trigonal CoTe₂Zn (P3̄m1), uniaxial strain ε = -0.75% along [112̄0] by DFT-PBEsol → lattice constant a 4.205 Å, lattice constant c 5.146 Å, density 8.039 g/cm³, mean distance to the nearest neighbour 2.615 Å, shortest distance from Te to its first shell of neighbours 2.658 Å, longest distance from Te to its first shell of neighbours 2.832 Å
cubic perovskite rubidium lead trichloride (Pm3̄m), at 1 GPa by DFT-r2SCAN → lattice constant a 5.578 Å, density 3.817 g/cm³, mean distance to the nearest neighbour 3.020 Å, shortest distance from Cl to its first shell of neighbours 2.789 Å, longest distance from Cl to its first shell of neighbours 2.789 Å, change in volume -3.654 %
orthorhombic N₃Nb₂Ta (Amm2), uniaxial strain ε = +1.5% along [100] by DFT-PBEsol → lattice constant a 2.905 Å, lattice constant b 2.924 Å, lattice constant c 15.19 Å, density 10.52 g/cm³, mean distance to the nearest neighbour 2.220 Å, shortest distance from N to its first shell of neighbours 2.211 Å
orthorhombic MnO₄PbSr (P2₁2₁2₁) by PBE+U → lattice constant a 6.072 Å, lattice constant b 7.302 Å, lattice constant c 10.28 Å
monoclinic ordered Ga₀.₅Al₁.₅BAs₃ (Cm) by DFT-PBE → lattice constant a 14.36 Å, lattice constant b 3.794 Å, lattice constant c 9.173 Å, density 4.280 g/cm³, mean distance to the nearest neighbour 2.259 Å, β of the conventional cell 105.1 °
orthorhombic Mn₂NNi₂ (Cmmm), at 6 GPa by DFT-PBE → lattice constant a 6.004 Å, lattice constant b 6.327 Å, lattice constant c 2.734 Å, density 7.716 g/cm³, mean distance to the nearest neighbour 1.916 Å, shortest distance from Ni to its first shell of neighbours 1.914 Å
trigonal NbS₄Te₄W₃ (P3m1), biaxial ε_∥ = -1.2%, (0001) plane by r2SCAN+D3(BJ) → lattice constant a 3.342 Å, lattice constant c 26.35 Å, density 8.361 g/cm³, mean distance to the nearest neighbour 2.528 Å, shortest distance from W to its first shell of neighbours 2.424 Å, longest distance from W to its first shell of neighbours 2.711 Å
orthorhombic O₈Si₃Zr (Fmm2), biaxial ε_∥ = +3%, (100) plane by DFT-r2SCAN → lattice constant a 5.287 Å, lattice constant b 13.31 Å, lattice constant c 14.37 Å, density 1.993 g/cm³, mean distance to the nearest neighbour 1.650 Å, shortest distance from Si to its first shell of neighbours 1.618 Å
orthorhombic Cs₂O₃Pb (Cmcm) by DFT-PBEsol → lattice constant a 11.27 Å, lattice constant b 7.755 Å, lattice constant c 6.058 Å, density 6.539 g/cm³, mean distance to the nearest neighbour 2.380 Å
trigonal GaGe₂SbTe₅ (P3m1) by rev-vdW-DF2 → lattice constant a 4.195 Å, lattice constant c 16.77 Å, density 6.336 g/cm³, mean distance to the nearest neighbour 2.928 Å
FePt2Ni (P4/mmm) by DFT-PBE → lattice constant a 3.864 Å, lattice constant c 3.684 Å, density 15.24 g/cm³, mean distance to the nearest neighbour 2.669 Å [experiment: a = 3.871, c = 3.635 Å (ferronickelplatinum), density = 15.39 g/cm³ (ferronickelplatinum, calculated from X-ray cell)]
MnP-type palladium monogermanide, uniaxial strain ε = -1.5% along [001] by DFT-PBE → lattice constant a 5.862 Å, lattice constant b 3.610 Å, lattice constant c 6.252 Å, density 8.988 g/cm³, mean distance to the nearest neighbour 2.519 Å, shortest distance from Ge to its first shell of neighbours 2.519 Å [experiment: PdGe (Pnma): a = 5.782, b = 3.481, c = 6.259 Å (on the paper's own axes)]
orthorhombic HfN₆Ta₃Zr₂ (Pmm2), biaxial ε_∥ = -0.5%, (010) plane by DFT-PBE → lattice constant a 3.156 Å, lattice constant b 4.502 Å, lattice constant c 9.513 Å, density 12.14 g/cm³, mean distance to the nearest neighbour 2.219 Å, shortest distance from Ta to its first shell of neighbours 2.179 Å
monoclinic ordered Hf₀.₅Zr₀.₅Si₀.₅Ge₀.₅ (Pm), biaxial ε_∥ = +2%, (001) plane by DFT-r2SCAN → lattice constant a 5.426 Å, lattice constant b 3.859 Å, lattice constant c 7.455 Å, density 8.455 g/cm³, mean distance to the nearest neighbour 2.647 Å, shortest distance from Zr to its first shell of neighbours 2.740 Å
orthorhombic Ag₂CuSn (Pmn2₁), at 12 GPa by DFT-PBEsol → lattice constant a 4.493 Å, lattice constant b 4.845 Å, lattice constant c 5.650 Å, density 10.75 g/cm³, mean distance to the nearest neighbour 2.735 Å, shortest distance from Cu to its first shell of neighbours 2.751 Å
KFe4Sb12 (Im-3) by DFT-PBE → lattice constant a 9.231 Å [experiment: a = 9.199 Å (filled skutterudite)]
orthorhombic ordered W₀.₇₅Mo₀.₂₅SSe (Pmm2), at 1 GPa by rev-vdW-DF2 → lattice constant a 3.225 Å, lattice constant b 12.53 Å, lattice constant c 5.586 Å, density 8.030 g/cm³, mean distance to the nearest neighbour 2.476 Å, shortest distance from S to its first shell of neighbours 2.418 Å
tetragonal BiFeTe₂Zr₂ (P4̄m2), biaxial ε_∥ = -3%, (001) plane by DFT-PBEsol → lattice constant a 3.820 Å, lattice constant c 8.828 Å, density 9.053 g/cm³, mean distance to the nearest neighbour 2.837 Å, shortest distance from Te to its first shell of neighbours 2.905 Å, longest distance from Te to its first shell of neighbours 3.197 Å
tetragonal ordered Ba₀.₅Sr₀.₅HfO₃ (P4/mmm) by DFT-PBEsol → lattice constant a 4.125 Å, lattice constant c 8.249 Å, density 8.020 g/cm³, mean distance to the nearest neighbour 2.224 Å, shortest distance from O to its first shell of neighbours 2.035 Å, longest distance from O to its first shell of neighbours 2.089 Å
monoclinic ordered Ga₀.₅Al₀.₅As₀.₂₅Sb₀.₇₅ (Pm) by DFT-r2SCAN → lattice constant a 7.396 Å, lattice constant b 4.266 Å, lattice constant c 7.399 Å, density 4.780 g/cm³, mean distance to the nearest neighbour 2.565 Å, β of the conventional cell 109.5 °
tetragonal CNa₂SeZn₂ (P4mm), uniaxial strain ε = -1.2% along [001] by DFT-PBEsol → lattice constant a 3.831 Å, density 4.350 g/cm³, mean distance to the nearest neighbour 2.442 Å, mean transverse strain 0.008 %
tetragonal Ni₃Ta, at 6 GPa by DFT-PBEsol → lattice constant a 3.565 Å, lattice constant c 7.342 Å, density 12.71 g/cm³, mean distance to the nearest neighbour 2.521 Å, mean distance from the Ta site to its 12 nearest neighbours 2.546 Å [experiment: Ni3Ta (I4/mmm) at ambient pressure: a = 3.627, c = 7.455 Å (diffraction)]
CuPt-ordered GaP₀.₅As₀.₅, biaxial ε_∥ = +2.25%, (0001) plane by DFT-PBE → lattice constant a 4.067 Å, lattice constant c 19.32 Å, density 4.417 g/cm³, mean distance to the nearest neighbour 2.431 Å, shortest distance from P to its first shell of neighbours 2.388 Å, longest distance from P to its first shell of neighbours 2.460 Å
Sr2ZrSnO6 (P4/m), -1% biaxial strain in the (001) plane by DFT-PBEsol → lattice constant a 5.644 Å, lattice constant c 4.172 Å, density 6.013 g/cm³, mean distance to the nearest neighbour 2.159 Å, shortest distance from Sn to its first shell of neighbours 2.033 Å, longest distance from Sn to its first shell of neighbours 2.086 Å